Within r²SCAN, the (11-20) surface of W2MoN3 (space group P-6m2) (7.1 Å film) is found to have a theoretical electronic band gap of 0.00 eV.

A (111) film of Au (thickness: approx. 12 Å) was studied in WC, where its theoretical electronic band gap equals 0.00 eV.

Within HSE03, AgAlSSe (space group Cc) is found to have a theoretical electronic band gap of 2.34 eV.

Experiment gives bulk GeBiSbTe4 (trigonal, R-3m) a band gap of 0.2 eV. Within HSE, a sheet of GeBiSbTe4 (space group R3m) (1 layer) (remark: doubtful: the step to a band edge, which was taken from another method's bands, may not hold here) is found to have a theoretical electronic band gap of 0.60 eV.

Within HSE06@PBE, the (11-20) surface plane of LiAlS2 (space group P3m1) (d_slab = 9.4 Å) is found to have a theoretical electronic band gap of 3.38 eV.

Experimentally, bulk InSe (P63/mmc) has a band gap of 1.34 eV (12 K, photoluminescence). Within HSE06@PBE, a sheet of beta-InSe (thickness of 3 layers) is found to have a theoretical electronic band gap of 1.38 eV.

Within r²SCAN, Bi2O2Te (space group I4/mmm) (remark: doubtful: the gap is so narrow that the bands may be crossed or inverted) is found to have a theoretical electronic band gap of 0.13 eV.

Hf3W3C5N (space group P31m) was studied in r²SCAN, where its theoretical electronic band gap equals 0.00 eV.

Measurements on bulk PbS0.5Se0.5 (alloy, Fm-3m) find a band gap of 0.33 eV (300 K). The (11-20) surface of Pb2SSe (space group R-3m) (10.6 Å film) was studied in HSE, where its theoretical electronic band gap equals 0.47 eV.

A (100) film of IrO2 (ca. 9 Å thick, outermost oxygen exchanged for selenium) was studied in GGA-PBE, where its theoretical electronic band gap equals 0.00 eV.

TiRu2 (space group I41/amd) was studied in GGA-PBEsol, where its theoretical electronic band gap equals 0.00 eV.

Experiment gives bulk CdSe (zincblende, F-43m) a band gap of 1.7 eV (300 K). The (110) surface plane of zinc-blende CdSe (d_slab = 6.5 Å) was studied in GGA-PBE, where its theoretical electronic band gap equals 1.49 eV.

Within HSE06@PBE, the (111) surface of Cs2SeBr6 (space group Fm-3m) (12.3 Å film) is found to have a theoretical electronic band gap of 2.87 eV.

The (11-20) surface plane of TaWN2 (space group P3m1) (d_slab = 7.7 Å) was studied in GGA-PBEsol, where its theoretical electronic band gap equals 0.00 eV.

Measurements on bulk Pd (Fm-3m) find a band gap of 0 eV (a metal, no gap). The (111) surface plane of Pd (d_slab = 13.7 Å) was studied in r²SCAN, where its theoretical electronic band gap equals 0.00 eV.

As measured, bulk AlAs (F-43m) has a band gap of 2.16 eV (298 K). The (10-10) surface of wurtzite AlAs (space group P63mc) (10.4 Å film) was studied in HSE06@PBE, where its theoretical electronic band gap equals 2.23 eV.

A sheet of W2MoTeS2Se3 was studied in GLLB-SC, where its theoretical electronic band gap equals 1.99 eV.

Within GGA-PBE, the (11-20) surface plane of MnNiAl (space group P63/mmc) (d_slab = 6.2 Å) is found to have a theoretical electronic band gap of 0.00 eV.

As measured, In0.5Ga0.5As (alloy, F-43m) has a band gap of 0.81 eV. Within HSE, ordered In0.5Ga0.5As (space group P3m1) is found to have a theoretical electronic band gap of 0.41 eV.

Within PBEsol+D3, GaAl3PAs3 (space group Pm) is found to have a theoretical electronic band gap of 1.26 eV.

Within GGA-PBEsol, the (10-10) surface plane of hexagonal BaCl2 (d_slab = 13.8 Å) is found to have a theoretical electronic band gap of 4.63 eV.

Within GGA-PBEsol, the (110) surface plane of L10-ordered MnGa (d_slab = 13.4 Å) is found to have a theoretical electronic band gap of 0.00 eV.

The (110) surface of Mg3ZnS4 (space group P4/mmm) (12.7 Å film) was studied in HSE06@PBE, where its theoretical electronic band gap equals 2.36 eV.

In experiments on BeSe (F-43m), the band gap is 4.3 eV (adamantine, 300 K). Within LDA, zinc-blende BeSe (space group F-43m) is found to have a theoretical electronic band gap of 2.41 eV.

Experimentally, GeS (Pnma) has a band gap of 1.6 eV. Within r²SCAN, α-GeS is found to have a theoretical electronic band gap of 1.28 eV.

A sheet of ordered SnS0.5Se0.5 (space group Amm2) (1-layer) was studied in GLLB-SC (remark: doubtful), where its theoretical electronic band gap equals 1.87 eV.

Within revPBE, the (001) surface plane of TiGeSi (space group C2/c) (d_slab = 6.5 Å) is found to have a theoretical electronic band gap of 0.00 eV.

Experimentally, bulk Si (cubic, Fd-3m) has a band gap of 1.12 eV (298 K). Within HSE06@PBE, the (111) surface plane of Si (H-terminated 18.8 Å slab) is found to have a theoretical electronic band gap of 1.44 eV.

When HfSe2 (P-3m1) is measured, the band gap is 1.13 eV (n-type). A sheet of HfSe2 (space group P63/mmc) (1-layer) was studied in PBE+D3(BJ), where its theoretical electronic band gap equals 0.86 eV.

Within LDA, Ba4Y2ScInSe10 (space group Cm) is found to have a theoretical electronic band gap of 1.34 eV.

CrPtTe2 (space group P-3m1) was studied in HSEsol, where its theoretical electronic band gap equals 0.00 eV.

A sheet of BiSbBr6 was studied in GGA-PBE, where its theoretical electronic band gap equals 2.55 eV.